[DFT (r2SCAN)] tetragonal perovskite PbTiO3 (remark: doubtful: it includes the strain energy of another functional's geometry): enthalpy of formation = -2.52 eV per atom; vs experimental value: formation enthalpy = -1194 kJ/mol (298 K, Kubaschewski's thermochemical tables)